Zr₄VCrN₆ (space group C2/m, #12) was studied in MACE-MPA-0 (machine-learned potential), where its mean atomic volume equals 11.3 Å^3/atom.
LiNbCoAl (space group F-43m, #216) (-2.4% uniaxial strain along [110], other dimensions held) was studied in r2SCAN, where its calculated smallest direct gap equals 1.075 eV.
CdHg₃Zn₄Se₈ (space group P3m1, #156) (-1.6% biaxial strain in the (10-10) plane) was studied in MACE-MPA-0 (machine-learned potential), where its mean atomic volume equals 26.7 Å^3/atom.
Within PBEsol, TaNbMn₂Ni₄ (space group P4/mmm, #123) is found to have a calculated VBM–CBM gap of 0.00 eV.
Sr₃Cr₂O₈ (space group R-3m, #166) (+1.5% uniaxial strain along [0001]) was studied in r2SCAN, where its mean atomic volume equals 14.0 Å^3/atom. Experiment gives unstrained Sr3Cr2O8 (R-3m) a volume of 13.89 Å³/atom (diffraction).
Within PBEsol, YLuCu₂In₄ (space group Amm2, #38) is found to have a formation energy from the elements of -0.36 eV atom⁻¹.
Within PBEsol, Ag₂Cu₄Al (space group R3m, #160) is found to have a calculated VBM–CBM gap of 0.00 eV.
Within OFR2, MgWMn₂B₄ (space group Pmmm, #47) (on the lattice of MgCrMn2B4) is found to have a near-Fermi-level density of states (DOS, window half-width ≈ 0.2 eV) of 0.430 states/eV per atom.
SrCo₃ (space group R-3m, #166) was studied in PBEsol+DMFT, where its max. long-lived d moment (PM state) equals 0.884 Bohr magnetons, its instantaneous d-shell moment (maximum over sites) equals 1.610 Bohr magnetons and its quasiparticle mass enhancement equals 2.791.
BeHg3Te3S (space group R3m) was studied in r2SCAN, where its direction-averaged hole mass m_h (harmonic mean) equals 0.167 mₑ.
MgNiGaO4 (space group Imma) was studied in r2SCAN, where its mean atomic volume equals 9.9 Å^3/atom.
Within PBEsol, Sn₂SeSO₁₀ (space group C2, #5) is found to have a calculated VBM–CBM gap of 2.26 eV.
Mo₄Se₃ (space group R-3m, #166) was studied in r2SCAN, where its ρ equals 8.305 g/cc, its mean nearest-neighbour (NN) spacing equals 2.515 angstrom, its a-axis length equals 3.190 angstrom, its cell parameter along the c axis equals 42.25 angstrom and its average distance from the Mo site to the atoms in its nearest-neighbour shell equals 2.548 angstrom.
Within HSE06, SrGeF (space group R-3m) (+2.25% shear strain between [1-100] and [11-20]) is found to have a calculated VBM–CBM gap of 1.09 eV.
Ag₂MoBr₆ (space group R-3, #148) was studied in r2SCAN+rVV10, where its formation energy from the elements equals -0.76 eV atom⁻¹.
Within r2SCAN, Ba₂Fe₂O₅ (space group P4/mmm, #123) (spins up-up-down-down) (remark: doubtful) is found to have a total energy with respect to the ferromagnetically initialised state of -100.8 meV per Fe atom.
Ge3Si3C2 (space group Pmm2) (-1.2% uniaxial strain along [001]) was studied in CHGNet 0.3.0 (machine-learned potential) (remark: doubtful: it relaxed to a cell whose proportions differ from the given one's by over 8%), where its mean atomic volume equals 15.7 Å^3/atom.
Within HSE06+D3(BJ), TlOCl (space group Pmmn) is found to have a mean atomic volume of 20.2 Å^3/atom.
Y₄HfNi₅ (space group P4/mmm, #123) was studied in MACE-MPA-0 (machine-learned potential), where its arithmetic mean of the Voigt and Reuss shear moduli equals 28.70 GPa, its polycrystalline Young's modulus (Hill) equals 77.32 GPa, its elastic stiffness c11 equals 143.6 GPa, its elastic stiffness c12 equals 60.22 GPa, its elastic stiffness c13 equals 53.14 GPa and its elastic stiffness c33 equals 139.3 GPa.
Within r2SCAN+SOC, YMnRh₂ (space group P4/mmm, #123) is found to have a near-Fermi-level density of states (DOS, window half-width ≈ 0.2 eV) of 0.364 states/eV per atom, a largest single-site spin moment (m_max) of 4.078 Bohr magnetons and a magnitude of the largest atomic orbital magnetic moment of 0.023 Bohr magnetons.
Within PBEsol, rock-salt InN (space group Fm-3m) (-0.8% biaxial strain in the (001) plane) is found to have a ρ of 8.586 g/cc, a mean nearest-neighbour (NN) spacing of 2.306 angstrom, a shortest In nearest-neighbour distance of 2.306 angstrom, a longest In bond length in the first coordination shell of 2.342 angstrom and an out-of-plane strain normal to (001) of 0.713 %. In the lab, unstrained InN (P63mc) shows a density of 6.89 g/cm³ (298 K, Archimedean displacement).
Within PBEsol, Ni4SnSb (space group P4mm) (+1.5% shear strain between [001] and [110]) is found to have a near-Fermi-level density of states (DOS, window half-width ≈ 0.2 eV) of 0.674 states/eV per atom, a ΔE vs. the undeformed cell of 0.469 meV per atom and a shearing stress of 0.707 GPa.
Sn₂SeTe (space group Cm, #8) (+0.5% uniaxial strain along [100]) was studied in MS0 (remark: doubtful: the gap is so narrow that the bands may be inverted), where its direction-averaged hole mass m_h (harmonic mean) equals 0.151 mₑ.
Cu₂HgGeTe₄ (space group Ama2, #40) was studied in HSE06 (remark: doubtful: it includes the strain energy of another functional's geometry), where its formation energy from the elements equals -0.15 eV atom⁻¹.